| compound | space group | system | measured | method | remark | result |
|---|---|---|---|---|---|---|
| Ni2In3V3O14 | P31m | - | - | PBE+U | - | magnetic moment 0.00 μB per atom |
| Sr3LaCoO6 | R-3c | - | - | DFT-r2SCAN | - | magnetic moment 0.00 μB per atom |
| intermetallic TiMoCoAl | Pmmm | - | - | DFT-PBE | - | average DOS within approximately ±0.2 eV of the Fermi level 1.105 states/eV per atom; ⟨v<sub>F</sub>⟩ 2.952 10⁵ m/s |
| SrZrO<sub>3</sub> (strontium zirconium oxide) | Imma | - | SrZrO3 (Pnma): formation enthalpy -1767.3 kJ/mol (298 K) | DFT-PBE | - | ΔE<sub>f</sub> -3.32 eV atom⁻¹ |
| PbCr2GeO6 | P4mm | on the lattice of PbTi2GeO6 | - | LAK | - | magnetic moment 0.40 μB per atom |
| Ba3SeTe2 | P-6m2 | - | - | DFT-PBEsol | without LO-TO splitting | maximum zone-center phonon frequency (no LO-TO splitting) 141 cm⁻¹ |
| MoNbO<sub>4</sub> (molybdenum niobium oxide) | Cmmm | - | - | PBEsol+U | - | mean atomic volume 11.3 Å3/atom |
| ScInN2 | P3m1 | - | - | DFT-PBE | - | calculated E<sub>g</sub> (direct) 1.111 eV |
| tetragonal HfO<sub>2</sub> | - | (001)-plane biaxial strain: +1.6% | unstrained HfO2 (phase not stated): smallest direct gap 5.9 eV | PBE0@PBE | - | calculated E<sub>g</sub> (direct) 7.079 eV |
| CuPt-ordered AlAs<sub>2</sub>Ga | - | +3% uniaxial deformation along [1-100], cell otherwise fixed | - | DFT-PBE | - | average nearest-neighbor distance 2.503 Å; distance from gallium to the closest atom in its first coordination shell 2.513 Å; longest Ga–neighbour distance in the first coordination sphere 2.544 Å |
| GeO<sub>4</sub>Zr | Pmn2<sub>1</sub> | (100)-plane biaxial strain: +1.5% | - | DFT (LDA) | - | electron effective mass m* 0.39 m₀ |
| rhombohedral KNbO3 | R3m | -1% biaxial strain in the (0001) plane | unstrained KNbO3 (distorted perovskite, Amm2): density 4.62 g/cm³ | DFT-PBE | - | lattice constant a 5.671 Å; unit-cell edge length c 7.092 Å; volumetric mass density 4.540 g/cc; average nearest-neighbor distance 2.059 Å; ε<sub>zz</sub> (z normal to the (0001) plane) 0.492 % |
| Ge<sub>4</sub>SnTe<sub>5</sub> | Cm | +1.2% [100] uniaxial strain | - | DFT-PBEsol | - | mean atomic volume 27.3 Å3/atom |
| Ge<sub>2</sub>O<sub>6</sub>SnZr | R3m | (10-10)-plane biaxial strain: +2% | - | DFT-PBEsol | - | calculated bandgap energy 2.18 eV |
| O<sub>4</sub>SiTi | Cmmm | (001)-plane biaxial strain: -3% | - | rigid-ion Morse (force field) | without LO-TO splitting | maximum zone-center phonon frequency (no LO-TO splitting) 1013 cm⁻¹ |
| Li<sub>2</sub>TaNbO<sub>6</sub> (lithium tantalum niobium oxide) | R-3 | +1.5% [1-100] uniaxial strain | - | DFT-PBE | - | lattice constant a 5.267 Å; unit-cell edge length c 13.79 Å; volumetric mass density 5.820 g/cc; average nearest-neighbor distance 2.000 Å; distance from oxygen to the closest atom in its first coordination shell 1.991 Å; longest O–neighbour distance in the first coordination sphere 2.040 Å |
| YGaAlN3 | Imm2 | on the lattice of InGaAlN3 | - | DFT-PBE | - | calculated E<sub>g</sub> (direct) 1.498 eV |
| AuAg2CuIn12 | Pmm2 | - | - | DFT-PBEsol | - | average DOS within approximately ±0.4 eV of the Fermi level 0.348 states/eV per atom |
| ε-Ag2V4O11 | C2/m | - | a = 15.48, b = 3.582, c = 9.537 Å (on the paper's own axes) | DFT-PBE | - | lattice constant a 15.60 Å; b 3.556 Å; unit-cell edge length c 9.574 Å; volumetric mass density 4.646 g/cc; average nearest-neighbor distance 1.793 Å; conventional-cell β 126.7 deg |
| YLuO<sub>3</sub> (yttrium lutetium oxide) | R32 | - | - | DFT-PBE | - | calculated E<sub>g</sub> (direct) 4.298 eV |
| AlIn4GaTe3Se3 | - | 2D sheet, -0.75% biaxial strain in its plane | - | HSE06@PBE | - | calculated E<sub>g</sub> (direct) 2.429 eV |
| Hf<sub>2</sub>TaTiSi<sub>4</sub> (hafnium tantalum titanium silicide) | Pm | - | - | SevenNet-0 (machine-learned potential) | - | wavenumber of the lowest-lying optical phonon at the Brillouin zone centre (negative if imaginary) 76.12 cm⁻¹ |
| ThPd4Al8 | I4/mmm | on the lattice of ThCu4Al8 | - | PET-OMat-S (machine-learned potential) | - | elastic constant C<sub>44</sub> 62.47 GPa; Poisson's ratio (Hill) 0.287; polycrystalline longitudinal sound velocity 6.081 km/s; transverse sound velocity v<sub>t</sub> of the polycrystalline aggregate 3.322 km/s; elastic-constant Debye temperature T<sub>D</sub> 440.5 K |
| Hf<sub>2</sub>Ti<sub>3</sub>N<sub>5</sub> (hafnium titanium nitride) | I4/mmm | +2.25% uniaxial deformation along [100], cell otherwise fixed | - | DFT-PBEsol | - | average nearest-neighbor distance 2.104 Å; distance from titanium to the closest atom in its first coordination shell 2.034 Å; longest Ti–neighbour distance in the first coordination sphere 2.243 Å |
| Ga<sub>4</sub>AlSb<sub>5</sub> (gallium aluminum antimonide) | I-4 | - | - | PET-MAD-S 1.6+D3(BJ) (machine-learned potential) | - | K<sub>0</sub> 52 GPa |
| Sc<sub>4</sub>Te<sub>3</sub> (scandium telluride) | R-3m | - | - | DFT-PBE | - | calculated bandgap energy 0.00 eV |
| Sc<sub>2</sub>In<sub>3</sub>Ga<sub>3</sub>O<sub>12</sub> (scandium indium gallium oxide) | R3 | - | - | RPBE | doubtful: it includes the strain energy of another functional's geometry | ΔE<sub>f</sub> -1.94 eV atom⁻¹ |
| intermetallic Ti<sub>2</sub>Ag | I4/mmm | - | formation enthalpy -6.901 kJ/mol, or -0.02384 eV/atom (powder, direct synthesis calorimetry) | PET-OMat-S (machine-learned potential) | - | ΔE<sub>f</sub> -0.08 eV atom⁻¹ |
| C<sub>3</sub>Ge | P-4m2 | - | - | PET-OMAD-S (machine-learned potential) | - | G<sub>Hill</sub> 222.7 GPa; Young's modulus E in the Hill approximation 520.9 GPa; elastic constant C<sub>11</sub> 587.4 GPa; elastic constant C<sub>12</sub> 46.46 GPa; elastic constant C<sub>13</sub> 118.0 GPa; elastic constant C<sub>33</sub> 637.2 GPa |
| LiPd<sub>2</sub>As (lithium palladium arsenide) | Fm-3m | - | - | PBE+rVV10L | - | average DOS within approximately ±0.2 eV of the Fermi level 0.523 states/eV per atom; ⟨v<sub>F</sub>⟩ 5.266 10⁵ m/s |
| Sc<sub>5</sub>In<sub>2</sub>N<sub>7</sub> (scandium indium nitride) | I4/mmm | -0.75% [001] uniaxial strain | - | DFT-PBE | - | mean atomic volume 12.0 Å3/atom |
| L12 MnPt<sub>3</sub> | Pm-3m | - | ordered moment 3.6 μB (for Mn, 77 K, neutron diffraction with magnetization) | WC | - | average DOS within approximately ±0.2 eV of the Fermi level 0.828 states/eV per atom; DOS spin polarization near E<sub>F</sub> 28.34 %; maximum spin magnetic moment on a single atom 3.607 Bohr magnetons |